Simulation summary

crystal & symmetry & case & method & cell volume per atom [Å³ per atom] & lab value \\
\hline
rhombohedral Ba$_{3}$V$_{2}$O$_{8}$ & R$\bar{3}$m & -1.5% uniaxial strain along [1-100] & r2SCAN+D3(BJ)-ATM+SOC & 15.6 & unstrained Ba3V2O8 (R-3m): volume 15.70 Å³/atom (diffraction) \\
tetragonal YPt$_{4}$CuGa$_{2}$ & P4/mmm & - & PET-OMAD-S (machine-learned potential) & 15.4 & - \\
tetragonal Hf$_{3}$SnO$_{8}$ & I$\bar{4}$2m & - & DFT-HSE06 & 11.0 & - \\
rhombohedral SrHfO$_{3}$ & R$\bar{3}$c & - & vdW-DF3-opt1 & 13.6 & - \\
cubic AlN & F$\bar{4}$3m & +0.75% uniaxial strain along [111] & SOGGA & 10.5 & unstrained AlN (P63mc): volume 10.43 Å³/atom (diffraction) \\
FeTaO4 & F222 & - & DFT-HSE06 & 12.3 & - \\
tetragonal YCoGa$_{5}$ & P4/mmm & - & MS2 & 16.6 & - \\
monoclinic PdCu$_{2}$ & C2/m & - & DFT-HSE06 & 13.1 & - \\
hexagonal Sc$_{4}$Al$_{3}$ & P6/mmm & - & PET-OMat-S (machine-learned potential) & 20.5 & - \\
orthorhombic ScNbMoGa & Cmm2 & - & DFT-HSE06 & 17.6 & - \\
tetragonal Ta$_{2}$Au$_{3}$ & P4/nmm & - & MACE-MPA-0 (machine-learned potential) & 17.6 & - \\
rhombohedral Zn$_{2}$GaBiO$_{6}$ & R3 & - & AM05 & 11.1 & - \\
hexagonal SrMg$_{3}$Cu$_{2}$ & P6/mmm & - & OFR2 & 21.6 & - \\
tetragonal Sr$_{2}$NbO$_{4}$ & I4/mmm & +2% uniaxial strain along [110] & vdW-DF-cx & 14.8 & - \\
cubic V$_{3}$W$_{5}$ & Im$\bar{3}$m & - & vdW-DF2 & 15.9 & - \\
tetragonal Ag$_{2}$AuAsSe$_{4}$ & I$\bar{4}$ & - & DFT-r2SCAN & 26.0 & - \\